Computed values

According to DFT-PBEsol, DyCuPb (space group P42/mmc) has a calculated E_gap of 0.0 eV. At the MACE-MPA-0 (machine-learned potential) level, rhombohedral Ti₇In₄ (space group R-3m) shows an average volume per atom of 19 A^3/atom. According to HSEsol, Heusler Ni₂CuSn (biaxial ε_∥ = -2%, (111) plane) has a calculated E_gap of 0.0 eV. At the MACE-MPA-0 (machine-learned potential) level, monoclinic BaMnSb₂O₈ (space group C2/m) shows a compression modulus of 43 GPa. At the DFT (LDA) level, rhombohedral PbP (space group R-3m) shows an average DOS within approximately ±0.2 eV of the Fermi level of 0.291 states/eV per atom and an average Fermi velocity of 6.877 10⁵ m/s. According to BLYP, trigonal CoCu₂ (space group P-3m1) has a min. optical phonon freq. at Γ (imag. as negative) of 86.76 1/cm. At the DFT-r2SCAN level, trigonal Pb₃Mn₅S₈ (space group P3m1) (remark: not the ground state) shows an average DOS within approximately ±0.4 eV of the Fermi level of 0.107 states/eV per atom, a spin polarization near the Fermi level of -0.80 % and a largest single-site spin moment (m_max) of 4.474 Bohr magnetons. At the DFT-HSE06 level, rhombohedral Hg₆Cu (space group R-3m) shows an average volume per atom of 23 A^3/atom. At the PET-OMAD-S (machine-learned potential) level, trigonal In₅AlAs₄Sb₂ (space group P3m1) (remark: without LO-TO splitting) shows a highest phonon wavenumber at q = 0 (without LO–TO splitting) of 344 1/cm. According to DFT-HSE06, monoclinic AgZnGaSe₃ (space group Cm) (+0.5% [010] uniaxial strain) has an average volume per atom of 25 A^3/atom. According to DFT-HSE06, Cd3Hg2SSe4 (space group R3m) (+1% uniaxial strain along [0001]) has a calculated E_gap of 0.6 eV. According to DFT (LDA), C4H5N3O5 (space group P-1) (remark: doubtful: it includes the strain energy of another functional's geometry) has a formation energy per atom of -0.7 eV per atom. According to PET-OMAD-S (machine-learned potential), rhombohedral TiSHCl (space group R3m) (remark: doubtful: it includes the strain energy of another functional's geometry) has a formation energy per atom of -1.2 eV per atom. At the DFT (LDA) level, tetragonal Bi₂O₂Se (space group I4/mmm) (+0.75% [100] uniaxial strain) shows a calculated E_gap of 0.2 eV. According to BEEF-vdW, monoclinic Cs₂UO₂I₄ (space group C2/m) has a compression modulus of 9 GPa. At the DFT-r2SCAN level, tetragonal NbRu₅Al₄ (space group P4/mmm) shows a ρ of 8.468 g/cm³, a mean distance to the closest neighbouring atom of 2.603 Å, a unit-cell parameter a of 3.043 Å, a unit cell dimension c of 14.96 Å and an avg. NN distance at the Al site (8 neighbors) of 2.613 Å. According to AK13, monoclinic Nb₃VS₁₀ (space group Pm) has a calculated lowest direct bandgap of 0.546 eV. At the HSE12 level, cubic ZnGa₂S₄ (space group Fd-3m) shows a calculated E_gap of 2.6 eV. At the MACE-MPA-0 (machine-learned potential) level, SrIr2In9 (space group P6/mmm) (+2.4% biaxial strain in the (11-20) plane, other dimensions held) shows a total energy per atom referenced to zero strain of 9.322 meV/atom and an average in-plane stress (tensile positive) of 2.335 GPa. At the DFT-r2SCAN level, Zr2Ta3Cr (space group R-3m) (+1.2% uniaxial strain along [1-100]) shows a reflectance at 589 nm of 58.41 %, a RI at 589 nm of 3.796, an imaginary refractive index (589 nm) of 3.675, a RI at 193 nm of 1.550 and an imaginary refractive index (193 nm) of 2.579. According to r²SCAN+SOC, rhombohedral Mg₂GaN (space group R-3m) has an average volume per atom of 16 A^3/atom. At the rev-vdW-DF2 level, orthorhombic SeO₂ (space group Pmc2₁) (biaxial ε_∥ = -2%, (010) plane) (remark: doubtful: it relaxed to a cell whose proportions differ from the given one's by over 8%) shows a calculated E_gap of 3.5 eV. According to DFT-HSE06, tetragonal Co₄Au₅In (space group P4/mmm) (keeping the Co₄Pt₅In lattice) (remark: doubtful: it relaxed to a cell whose proportions differ from the given one's by over 8%) has a calculated E_gap of 0.0 eV. According to DFT-PBEsol, kotulskite (PdTe) (space group P63/mmc) has an average volume per atom of 21 A^3/atom. Measurements on it find a volume of 21.17 Å³/atom (diffraction).